We ran DFT-LDA on ZrSc$_{2}$B$_{6}$ in R-3m, no. 166 and found that its longitudinal acoustic velocity (polycrystalline average) is 10.67 km/s, its transverse elastic wave velocity in the polycrystal is 6.993 km/s and its Debye temperature Θ$_{D}$ from the average sound velocity is 1069 K. We ran HSE06@PBE on gallium nitride (under biaxial strain of -0.8% in the (11-20) plane) and found that its computed bandgap energy is 3.27 eV. Experimentally, unstrained GaN (2H, P63mc) has a band gap of 3.4 eV. When CuPt in P-6m2 is calculated with BLYP (remark: doubtful), the average DOS within approximately ±0.2 eV of the Fermi level is 0.462 states/eV per atom. When Cs$_{3}$RbH$_{4}$ in Pm-3m, no. 221 is calculated with PBE+D4, the mean atomic volume is 30.5 Å3/atom. When chalcopyrite CuTlS2 in I-42d is calculated with PET-OMAD-S (machine-learned potential), the formation energy per atom is -0.26 eV/atom. When it is measured, the formation enthalpy is -98.61 kJ/mol (298 K, EMF with liquid electrolyte). When gallium arsenide (under 4 GPa pressure) is calculated with PBE0@PBE, the computed minimum direct band gap is 2.400 eV. In experiments on GaAs (F-43m) at ambient pressure, the band gap is 1.42 eV (300 K, bulk). When fluorite-type PtGa$_{2}$ in Fm-3m, no. 225 is calculated with GGA-PBEsol, the formation energy per atom is -0.58 eV/atom. When HfNbC2 in R-3m is calculated with GGA-PBEsol, the formation energy per atom is -0.84 eV/atom.